Computed values

TiNbSiGe (Pmmm, #47) by optB88-vdW → atomic volume 16.3 Å3/atom
cubic BP by PBEsol → atomic volume 11.6 Å3/atom [measured: volume 11.77 Å³/atom (diffraction)]
Nb₂BiKO₆ (I4̄2m, #121) by SevenNet-0 (machine-learned potential) → atomic volume 13.4 Å3/atom
Zn₄CdMg₃O₈ (Pm, #6), +2.4% biaxial strain in the (001) plane by r2SCAN → atomic volume 12.6 Å3/atom
Hf2Ge (I4/mcm), +1.5% biaxial strain in the (100) plane by r2SCAN → atomic volume 19.5 Å3/atom
Hf₅CN₄ (R3̄m, #166) by LDA → atomic volume 11.3 Å3/atom
NiPt₂CoSi₂ (R3̄m, #166) by LDA → atomic volume 14.0 Å3/atom
Mn₃Nb₃Li₄Te₂O₁₆ (Cm, #8), -1.2% uniaxial strain along [010] by PET-OMat-S (machine-learned potential) (remark: not the ground state) → atomic volume 12.7 Å3/atom
TaNb3N4 (Pmm2), -3% biaxial strain in the (001) plane by PET-OMAD-S (machine-learned potential) → atomic volume 10.1 Å3/atom
KHS (P21/m) by SevenNet-0 (machine-learned potential) → atomic volume 24.1 Å3/atom
SiSn (P63mc) by GFN1-xTB (tight binding) → atomic volume 27.5 Å3/atom
zinc blende MnN, +1% biaxial strain in the (110) plane by PBE → atomic volume 9.7 Å3/atom
GaZn₅ (P6̄m2, #187) by PET-MAD-S 1.6 (machine-learned potential) → atomic volume 15.1 Å3/atom
Cu₂SSe (P6̄m2, #187), at 4 GPa by LDA → atomic volume 14.6 Å3/atom
wurtzite ZnSe (P63mc) by PBE+D3(BJ) → atomic volume 22.9 Å3/atom [measured: volume 22.39 Å³/atom (diffraction)]
MoTi₄N₅ (R3̄m, #166), -2% biaxial strain in the (0001) plane by PBE → atomic volume 9.5 Å3/atom
B2 AlPd (Pm-3m) by PET-OMAD-S (machine-learned potential) → atomic volume 14.1 Å3/atom
Pd₂Pt₃Fe (Pmmm, #47) by PBE → atomic volume 15.0 Å3/atom
wurtzite AlP, -2% uniaxial strain along [1-100] by BLYP → atomic volume 21.8 Å3/atom
LuGa2AlO6 (R3) by PBE → atomic volume 10.6 Å3/atom
PtPd3SiGe3 (Pm) by vdW-DF2 → atomic volume 18.8 Å3/atom
BiI (P6₃/mmc, #194) by r²SCAN+D3(BJ) → atomic volume 46.4 Å3/atom [measured: BiI (C2/m): volume 39.78 Å³/atom (diffraction)]
SnOHCl (Pmm2, #25) by MS2 → atomic volume 17.1 Å3/atom
PtZrP₂Cl₂ (P2/m, #10) by r2SCAN → atomic volume 20.8 Å3/atom
Ag₃Hg (Pm3̄m, #221) by PET-OMAD-S (machine-learned potential) → atomic volume 17.5 Å3/atom
CuCsO (Cmcm, #63) by SevenNet-0 (machine-learned potential) → atomic volume 27.3 Å3/atom [measured: volume 25.60 Å³/atom (diffraction)]
WP₂ (P6₃/mmc, #194) by PBE → atomic volume 16.8 Å3/atom [measured: WP2 (Cmc21): volume 14.64 Å³/atom (diffraction)]
SnAuMgLi (F4̄3m, #216) by vdW-DF-cx → atomic volume 18.6 Å3/atom [measured: volume 16.89 Å³/atom (diffraction)]
MgZnIn4O8 (F-43m) by SevenNet-0 (machine-learned potential) → atomic volume 13.3 Å3/atom
InAuSeTe (R3m, #160), +1.6% uniaxial strain along [0001] by MACE-MPA-0 (machine-learned potential) → atomic volume 33.4 Å3/atom
Al₃Ni (I4/mmm, #139) by PBE → atomic volume 14.3 Å3/atom
Cd3SeTe2 (Cm) by PBE+D3 → atomic volume 32.9 Å3/atom